Computed values

MACE-MPA-0 (machine-learned potential) predicts that Pt1 Rh2 Zn1 in I4/mmm has a volume of 14.3 Å³ per atom.
PET-OMAD-S (machine-learned potential) predicts that ordered CdS0.5Se0.5 in P6_3mc has a volume of 26.4 Å³ per atom.
vdW-DF-C09 predicts that YTeBr in P4/nmm has a volume of 26.9 Å³ per atom.
HSEsol gives Ag1 O3 Se1 in P2_1/m a volume of 12.0 Å³ per atom.
hybrid DFT (HSE06) gives L12 TiPd3 (-1.5% (111) biaxial strain) a volume of 14.4 Å³ per atom. In experiments on unstrained TiPd3 (Pm-3m), the volume is 13.94 Å³/atom (diffraction).
DFT (r2SCAN) gives ScTiFe4 in F-43m (remark: doubtful) a volume of 14.0 Å³ per atom.
r2SCAN+D3(BJ) predicts that GaCl2I in P-1 (at 2 GPa) has a volume of 28.0 Å³ per atom.
hybrid DFT (HSE06) predicts that In1 O1 Ti3 in Pm-3m has a volume of 14.8 Å³ per atom.
revTPSS gives Hf1 Pt1 Rh1 in P6_3/mmc a volume of 16.0 Å³ per atom.
HSE12 predicts that Al1 Cu1 Rh1 in P-3m1 has a volume of 12.9 Å³ per atom.
PET-OMAD-S (machine-learned potential) gives Ruddlesden-Popper barium orthostannate in I4/mmm (-1% uniaxial deformation along [001]) a volume of 16.2 Å³ per atom. Experimentally, unstrained Ba2SnO4 (I4/mmm) has a volume of 16.17 Å³/atom (diffraction).
MS-PBEl predicts that Ga1 Ir2 V1 in Fm-3m has a volume of 14.0 Å³ per atom.
hybrid DFT (HSE06) predicts that chalcopyrite CdSnAs2 in I-42d (-0.5% biaxial strain in the (100) plane) has a volume of 28.1 Å³ per atom.
DFT (PBEsol) predicts that Au1 Ti1 Zr2 in P4/mmm has a volume of 19.4 Å³ per atom.
DFT (PBEsol) gives Bi2 Ca1 in Cmcm a volume of 29.8 Å³ per atom. As measured, Bi2 Ca1 (Cmcm) has a volume of 30.82 Å³/atom (diffraction).
DFT (r2SCAN) gives BeZn4S4Te in R3m a volume of 20.2 Å³ per atom.
DFT (r2SCAN) predicts that lithium stannate (Li2SnO3) in Cmmm (+1.2% uniaxial deformation along [100]) has a volume of 10.4 Å³ per atom.
PET-OMat-S (machine-learned potential) predicts that C1 Hf2 In1 Zr1 in P4/mmm has a volume of 18.7 Å³ per atom.
PET-OMAD-S (machine-learned potential) predicts that ordered Ge0.125Si0.875 in R3 has a volume of 18.3 Å³ per atom.
DFT (PBEsol) gives rutile-type tungsten dioxide a volume of 10.9 Å³ per atom. When WO2 (P21/c) is measured, the volume is 11.09 Å³/atom (diffraction).
DFT (PBEsol) gives L12 PtNi3 in Pm-3m a volume of 11.7 Å³ per atom.
PET-OMat-S (machine-learned potential) predicts that Ag1 Cd1 Hf1 Pd1 in F-43m has a volume of 18.4 Å³ per atom.
DFT (PBEsol) gives Cu1 Ir2 Ta1 in Fm-3m a volume of 14.3 Å³ per atom.
r2SCAN+rVV10 predicts that WMo3Te8 in Imm2 has a volume of 25.7 Å³ per atom.
DFT (r2SCAN) predicts that Al2 Li1 O6 Ta1 in Pnnm has a volume of 9.8 Å³ per atom.
OFR2 predicts that cristobalite-type aluminum phosphate in I-4 has a volume of 14.9 Å³ per atom. Measurements on AlPO4 (P3221) find a volume of 12.88 Å³/atom (298 K, diffraction).
CHGNet 0.3.0 (machine-learned potential) predicts that Pt8NiPd in P4/m (-1.6% biaxial strain in the (001) plane) has a volume of 15.2 Å³ per atom.
r2SCAN+D3(BJ) gives Ag3 Li2 Na1 Sb2 in P3m1 a volume of 20.4 Å³ per atom.
N12-SX gives ordered Mg0.5Cd0.5S in I4_1/amd a volume of 18.8 Å³ per atom.
DFT (LDA) predicts that VRuAs in F-43m has a volume of 15.3 Å³ per atom.
WC predicts that L12 Pt3Sn in Pm-3m has a volume of 16.4 Å³ per atom. In the lab, Pt3Sn (Pm-3m) shows a volume of 16.00 Å³/atom (diffraction).
SCAN+rVV10 predicts that AgGa3As2Te2 in P-4m2 has a volume of 26.0 Å³ per atom.